Computed values

Zr3AlC (space group Cmcm), neutral C interstitial, 30-atom cell by DFT-r2SCAN → largest host-atom relaxation distance 0.148 Å
CdZnO2 (space group Cmmm), neutral O vacancy (next to 2 Zn), 32-atom cell by DFT-HSE06 → calculated largest eigenvalue gap in the neighborhood of the Fermi level 2.034 eV, calculated highest occupied to lowest unoccupied eigenvalue gap 2.034 eV
CoNiCuAl (space group F-43m) by PBEsol+DMFT → max. long-lived d moment (PM state) 0.322 μB, largest unscreened (instantaneous) d-shell local moment 1.393 μB, mass enhancement factor 1.606
Mg2AuAg (space group Fm-3m), (110) face, 9.2 Å slab by DFT-r2SCAN → surface energy σ 0.94 J m⁻²
TaNb3Pt12 (space group Fmm2) by r2SCAN+D3(BJ) (remark: doubtful: it includes the strain energy of another functional's geometry) → ΔH_f -0.74 eV atom⁻¹
YAgS2 (space group C2/m), (110) surface, 11.5 Å film by DFT (LDA) (remark: doubtful: it includes the strain energy of another functional's geometry) → surface energy σ 0.74 J m⁻²
YbVO3 (space group Pnma), (001) surface, 10.3 Å film by DFT-PBEsol → calculated E_gap 0.00 eV
MgGa2 (space group P6_3/mmc), (0001) face, 3.4 Å slab by optB88-vdW → work function 4.07 eV
B-tantala, selenium substituting for tantalum (Se_Ta), 1-in-12 replacement by DFT-HSE06 → calculated largest eigenvalue gap in the neighborhood of the Fermi level 2.526 eV, calculated highest occupied to lowest unoccupied eigenvalue gap 1.239 eV, net spin magnetisation per cell 1 μB, largest on-site spin moment 0.200 μB [experimental value: undoped Ta2O5 (phase not stated): band gap = 4.0 eV]
CoPtCu (space group P4mm), (110) face, 3.8 Å slab by WC → work function 5.12 eV
CsNaPH (space group P3m1), magnesium substituting for sodium (Mg_Na), 1-in-9 replacement by DFT-PBEsol → calculated largest eigenvalue gap in the neighborhood of the Fermi level 0.766 eV, calculated highest occupied to lowest unoccupied eigenvalue gap 0.000 eV
SrPt2ZnIn (space group I-4m2), neutral platinum vacancy (V_Pt), 25-site supercell by DFT-HSE06 → near-Fermi-level density of states (DOS, window half-width ≈ 0.4 eV) 0.370 states/eV per atom
cubic perovskite potassium iron trifluoride by DFT-PBEsol → near-Fermi-level density of states (DOS, window half-width ≈ 0.4 eV) 0.641 states/eV per atom, spin polarization near E_F -99.98 %, largest on-site spin moment 3.518 μB [experimental value: ordered moment = 4.42 μB (for Fe)]
ScInGaN3 (space group C2/m), neutral scandium vacancy (V_Sc), 24-atom cell, chemical potentials of the pure elements by LAK (remark: doubtful: it includes the strain energy of another functional's geometry) → E_f 8.64 eV
Sr2AgAl (space group P21/m) by DFT-PBEsol → Θ_D (elastic) 164.8 K
VFe2Pd6 (space group Fmmm) by DFT-PBEsol (remark: doubtful) → cell volume per atom 13.7 Å³/atom
LaY4Cu5 (space group P4/mmm), zirconium substituting for yttrium (Zr_Y) (site 2 of 2), 1-in-16 replacement by DFT-PBEsol → near-Fermi-level density of states (DOS, window half-width ≈ 0.4 eV) 0.795 states/eV per atom
CsIF6 (space group R-3), (11-20) surface, 12.2 Å film by r2SCAN+SOC (remark: doubtful: it includes the strain energy of another functional's geometry) → surface energy σ 0.01 J m⁻²
ordered Y3RhAl0.5In2.5Ge2 (space group Amm2) by DFT-r2SCAN → ΔH_f -0.87 eV atom⁻¹
SrCa2Cu2 (space group P4/mbm) by DFT-r2SCAN → unit-cell parameter a 7.929 Å, lattice constant c 4.448 Å
Zn3Al3Ga2 (space group R-3m) by DFT-r2SCAN → theoretical density 5.487 g/cm³, avg. NN distance r_NN 2.731 Å, unit-cell parameter a 5.812 Å, lattice constant c 12.93 Å, average bond length from Ga to its 6 closest atoms 2.731 Å, average bond length from Al to its 6 closest atoms 2.731 Å
SrIr2Ge2 (space group I4/mmm), ruthenium substituting for iridium (Ru_Ir), 1-in-10 replacement by HISS → near-Fermi-level density of states (DOS, window half-width ≈ 0.4 eV) 0.202 states/eV per atom
La2GaN3 (space group C2/c), Zn substituting for Ga, 1 in 4 by DFT-PBEsol (remark: doubtful) → net spin magnetisation per cell 0.421 μB, largest on-site spin moment 0.054 μB
TiIr2Ga (space group I4/mmm), neutral B interstitial, 32-atom cell, from the pure elements by DFT-PBEsol → E_f 1.67 eV
Sr2Au3Zn4Al (space group P-4m2) by DFT-r2SCAN → unit-cell parameter a 4.344 Å, lattice constant c 11.09 Å
PtNi2CuRu4 (space group P4mm) by DFT-r2SCAN → near-Fermi-level density of states (DOS, window half-width ≈ 0.4 eV) 1.205 states/eV per atom
Ni5Si (space group P-62m) by DFT-PBEsol → ΔH_f -0.32 eV atom⁻¹
Pb6SbSnS8 (space group P1), far configuration by WC (remark: doubtful: it includes the strain energy of another functional's geometry) → E_int of the pair (< 0 for attraction) 0.157 eV
orthorhombic CaVO3, (100) face, 5.3 Å slab by DFT-r2SCAN (remark: doubtful) → work function 2.66 eV
Sr3CaS2Cl4 (space group Pm) by rVV10 → cell volume per atom 28.6 Å³/atom
NbWMo2 (space group Immm), (100) face, 7.9 Å slab by DFT-HSE06 → calculated E_gap 0.00 eV
Cd3SeTe2 (space group Cc), (010) face, 13.5 Å slab by HISS → ionization potential (IP) 6.11 eV